Calculated properties

| formula | symmetry | system | functional | computed bandgap [eV] | experiment |
|---|---|---|---|---|---|
| monoclinic HfO2 | P21/c | - | GGA-PBEsol | 3.96 | band gap 5.7 eV (monoclinic) |
| MgS4SeZn4 | R3m | (0001)-plane biaxial strain: +2.4% | GGA-PBEsol | 1.60 | - |
| cubic BaF2 | Fm-3m | (110)-plane biaxial strain: -1% | HSE06@PBE | 8.67 | unstrained BaF2 (Fm-3m): band gap 10.6 eV (probably a direct gap, at 298 K, by two-photon absorption) |
| Pt3Al | Pm-3m | on the lattice of Pt3Ga | RPBE+SOC | 0.00 | - |
| BaCaHf2O6 | P4/mmm | - | B3LYP | 5.54 | - |
| Nb2As3 | C2/m | on the lattice of W2As3 | GGA-PBEsol | 0.00 | - |
| O25P6Si5 | R-3 | - | PBE+D3(BJ) | 5.62 | - |
| Br4CMg4 | I4/mmm | external pressure of 1.5 GPa | HSE06@PBE | 1.89 | - |